Calculated properties

Calculations on BaB6 [Pm-3m, #221] with B3LYP yield a theoretical energy gap of 1.03 eV.
With G0W0 from r2SCAN, we obtain for Ba5Ta4O15 [P-3m1, #164] (structure relaxed at the r²SCAN level) a theoretical energy gap of 5.10 eV. Experiment gives it a band gap of 3.98 eV (powder, UV-vis diffuse reflectance).
Calculations on CsNbB2O6 [Pmn21, #31] with DFT-r2SCAN yield a theoretical energy gap of 3.81 eV.
Calculations on vacancy-ordered double perovskite Cs2TeBr6 (geometry: r2SCAN-rVV10) with PBE0 yield a theoretical energy gap of 3.15 eV. Experiment gives it an optical gap of 2.2 eV (optical).
Calculations on LiSrAl3N4 [P-1, #2] (structure relaxed at the r²SCAN level) with G0W0 from r2SCAN, plus r2SCAN's shift by spin-orbit coupling yield a theoretical energy gap of 4.78 eV. In the lab, it shows an optical gap of 4.7 eV.
Calculations on Ba6Al4(B6O13)(B6O14)(BO3)2 [P-1, #2] with B3LYP yield a theoretical energy gap of 6.43 eV.
Calculations on Sr3Cr2O8 [R-3m, #166] with r2SCAN0 yield a theoretical energy gap of 3.41 eV.
With rev-vdW-DF2, we obtain for K2Si2O5 [Cc, #9] a theoretical energy gap of 4.35 eV.
Calculations on Sr-åkermanite (Sr2MgSi2O7) (structure relaxed at the r²SCAN level) with G0W0 from r2SCAN, plus r2SCAN's shift by spin-orbit coupling yield a theoretical energy gap of 7.73 eV. In experiments on it, the optical gap is 7.0 eV (roughly, between 10 K and room temperature, from the excitation spectra of Eu²⁺).
With r2SCANh, we obtain for β-pyrochlore RbOs2O6 a theoretical energy gap of 0.00 eV. In the lab, it shows a band gap of 0 eV (a metal, no gap).
With HLE17, we obtain for Na6Si3OS8 [P21/c, #14] (structure relaxed at the r²SCAN level) a theoretical energy gap of 4.28 eV. As measured, Na6Si3OS8 (monoclinic) has a band gap of 3.57 eV.
With PBEsol with Hubbard-I f levels, we obtain for Nd3Te4 [I-43d, #220] (geometry: r2SCAN-rVV10) a theoretical energy gap of 0.00 eV.